Calculated properties

According to DFT-PBE, monoclinic CGeK4S6 in #8 (on the lattice of Ag4GeCS6) has a static dielectric constant ε0 of 6.0.
According to DFT-PBE, trigonal CoGe3Mn4 in #162 has an E_f of -0.09 eV per atom.
According to WC, a freestanding sheet of Se4TaW has an electron work function of 5.35 eV.
At the DFT-PBEsol level, trigonal Al2CuPt2 in #156 shows a volume of 15.5 Å³ per atom.
At the DFT-PBE level, rhombohedral ordered Sn0.375Si0.625 in #160 (+2% biaxial strain in the (0001) plane, other dimensions held) shows a total energy per atom referenced to zero strain of 9.374 meV/atom and a ⟨σ∥⟩ (tension positive) of 2.762 GPa.
At the SCAN level, orthorhombic O2V in #62 (remark: doubtful: it includes the strain energy of another functional's geometry) shows a relative energy vs. the C2/m polymorph of 43.27 meV/atom.
According to RPBE, HfTiZr2O8 in Immm has a volume of 12.6 Å³ per atom.
According to DFT-PBE, FePtNi6 in Fm-3m has a density of states within about 0.2 eV of the Fermi energy of 1.186 states/eV per atom, a spin polarization near the Fermi level of -70.22 % and a maximum atom-resolved spin moment of 3.081 μ_B.
At the DFT-PBEsol level, rhombohedral AgAu3O2 in #166 shows a directionally averaged hole effective mass (harmonic mean) of 0.301 m0, a polycrystalline shear modulus in the Voigt-Reuss-Hill approximation of 10.17 GPa, a Hill Young's modulus EH of 29.21 GPa, an elastic constant C11 of 99.77 GPa and an elastic constant C12 of 64.51 GPa.
According to DFT (LDA), trigonal ordered In0.5Ga0.25Al0.25N in #156 has a calculated minimum direct band gap of 0.411 eV.
According to DFT-PBE, NaCuO in I4/mmm (-1.2% biaxial strain in the (001) plane) (remark: doubtful) has a strain perpendicular to the (001) plane of 0.793 %.
At the DFT-PBE level, In2NSb in R3m (-1.5% uniaxial strain along [11-20]) (remark: doubtful) shows an average electron speed at the Fermi level of 5.103 10⁵ m/s.
At the DFT-r2SCAN level, trigonal Cd3S2Te in #156 (remark: without LO-TO splitting) shows a top zone-centre optical mode of 289 cm^-1.
According to PET-OMAD-S (machine-learned potential), cubic LaRu4Sb12 in #204 has a volume of 23.4 Å³ per atom.
At the PBE+D3(BJ) level, In2GaSe3 in C2/m (-4.5% biaxial strain in the (001) plane) shows a total energy per atom referenced to zero strain of 20.52 meV/atom and a ⟨σ∥⟩ (tension positive) of -2.795 GPa.
According to DFT-PBE, monoclinic AlGa2N3 in #8 has a volume of 11.5 Å³ per atom.
According to DFT (LDA), NaCl-type SrTe (-0.8% biaxial strain in the (001) plane) has a volume of 34.5 Å³ per atom.
At the DFT-r2SCAN level, MgBi2SnO6 in Cm (remark: doubtful: it includes the strain energy of another functional's geometry) shows an E_f of -1.74 eV per atom.
As measured, unstrained GaS (P63/mmc) has a smallest direct gap of 3.05 eV. According to PBE+D3, β-GaS (+1.5% biaxial strain in the (0001) plane) has a calculated minimum direct band gap of 1.161 eV.
As measured, Cu2O2Sr (I41/amd) has a band gap of 3.3 eV (298 K). At the revPBE level, tetragonal Cu2O2Sr in #141 shows a calculated minimum direct band gap of 1.834 eV.
According to PET-MAD-S 1.6 (machine-learned potential), tetragonal N3Nb4 (+3.6% shear strain between [110] and [001]) has a total energy per atom referenced to zero strain of 2.033 meV/atom and a τ of 2.047 GPa.
At the GLLB-SC level, orthorhombic N2OTi2 in #36 (+1.5% biaxial strain in the (010) plane) (remark: doubtful) shows a directionally averaged hole effective mass (harmonic mean) of 2.369 m0.
At the DFT-r2SCAN level, Pb2TeS in Fmmm shows a density of states within about 0.2 eV of the Fermi energy of 0.161 states/eV per atom.
According to PBE+D3(BJ), hexagonal ordered W0.25Mo0.75S2 in #187 has a volume of 17.3 Å³ per atom.
According to DFT (LDA), tetragonal O4ScTa in #115 has a calculated band gap of 2.50 eV.
According to WC, monoclinic Ga3N4Sb in #8 has a calculated minimum direct band gap of 1.249 eV.
According to DFT-r2SCAN, monoclinic AgAuPb3 in #5 (-3% uniaxial strain along [001]) has a longest Pb–neighbour distance in the first coordination sphere of 3.815 Å and a strain averaged over the two transverse directions of 1.922 %.
At the revPBE level, Ga4Sb3Bi in P-4m2 (remark: doubtful: it includes the strain energy of another functional's geometry) shows an E_f of -0.14 eV per atom.
According to Stillinger-Weber (force field), HgZnTe2 in P-4m2 has a lowest ω_opt(Γ) (< 0 if imaginary) of 64.42 cm^-1.
According to PET-MAD-S 1.6 (machine-learned potential), vacancy-ordered double perovskite Br6Cs2Sn (on the lattice of Cs2SnCl6) has a lowest ω_opt(Γ) (< 0 if imaginary) of 46.50 cm^-1.
According to HSE06@PBE, cubic ordered In0.5Al0.5As in #216 has a calculated minimum direct band gap of 1.363 eV.
At the DFT-PBE level, orthorhombic ordered Sn0.75Si0.25O2 in #65 (at 10 GPa) shows a volume of 10.8 Å³ per atom.